First-principles data

crystal; space group; system; functional; cell volume per atom [Å³/atom]; experiment
Ni4InSn2Sb; Pmm2, no. 25; -; DFT (r2SCAN); 16.2; -
Ti4ZnRh; P4/nmm, no. 129; under uniaxial strain of -1.5% in the [110] direction; PET-OMAD-S (machine-learned potential); 15.2; -
Tl2Cu2STe; Amm2, no. 38; -; PET-OMAD-S (machine-learned potential); 25.8; -
Cs2RbBiF6; Fm-3m, no. 225; -; BLYP; 24.6; volume 22.96 Å³/atom (diffraction)